We ran PBEsol on CdHgZn2S4 (I-4) and found that its average volume per atom is 22.0 Å3/atom.
When MgTiAuAg (F-43m) is calculated with PBEsol, the average volume per atom is 16.8 Å3/atom.
When Y2Au (Pnma) is calculated with PBEsol, the average volume per atom is 25.4 Å3/atom. When Y2Au (Pnma) is measured, the volume is 26.05 Å³/atom (293 K, diffraction).
We ran r²SCAN on PuZnGa (Imma) and found that its average volume per atom is 19.1 Å3/atom.
We ran r²SCAN on ordered Hf0.25Zr0.75IrSn (Pm) and found that its average volume per atom is 19.6 Å3/atom.
We ran PET-OMat-S (machine-learned potential) on Rh6NiPt (Cmmm) and found that its average volume per atom is 13.9 Å3/atom.
We ran rev-vdW-DF2 on digallium pentatelluride (Cmc2_1) and found that its average volume per atom is 32.1 Å3/atom.
We ran r²SCAN on Ta2AlC (R3m) and found that its average volume per atom is 14.3 Å3/atom.
We ran r²SCAN on Ca2ZrSnN4 (P2/m) and found that its average volume per atom is 13.3 Å3/atom.
We ran HSE06 on ordered Cu2CdSiTe2.5S1.5 (P1) and found that its average volume per atom is 24.7 Å3/atom.
When AgAl6 (I4/mmm) is calculated with r²SCAN, the average volume per atom is 16.1 Å3/atom.
We ran PBEsol on ScNiPt4 (Cmmm) and found that its average volume per atom is 16.1 Å3/atom.
We ran HSE06 on magnesium peroxide (Pa-3) and found that its average volume per atom is 9.4 Å3/atom.
We ran PBEsol on ordered In0.5Al0.5Sb (Cm) and found that its average volume per atom is 24.8 Å3/atom.
When CsZnInCl6 (P312) is calculated with HSE06, the average volume per atom is 32.4 Å3/atom.
We ran r²SCAN on CuAgCdI4 (C2) and found that its average volume per atom is 35.7 Å3/atom.
When K2MgZrSe2S2 (P2/m) is calculated with PBEsol, the average volume per atom is 24.1 Å3/atom.
We ran PET-OMAD-S (machine-learned potential) on YPt3P (I4mm) and found that its average volume per atom is 17.1 Å3/atom.
When RbKPtTe2 (Imm2) is calculated with SevenNet-l3i5+D3(BJ) (machine-learned potential), the average volume per atom is 32.9 Å3/atom.
We ran HSE06 on Nb4Cr3 (P6/mmm) and found that its average volume per atom is 15.2 Å3/atom.
When CuAgAu2In2Al2Te8 (C2) is calculated with r²SCAN, the average volume per atom is 31.0 Å3/atom.
When ordered GaSe0.5S0.5 (R3m) is calculated with rev-vdW-DF2, the average volume per atom is 23.3 Å3/atom.
When GeS (P63mc) is calculated with LDA, the average volume per atom is 20.4 Å3/atom. When GeS (Pnma) is measured, the volume is 20.54 Å³/atom (diffraction).
We ran WC on NiCu3Al (Cm) and found that its average volume per atom is 11.9 Å3/atom.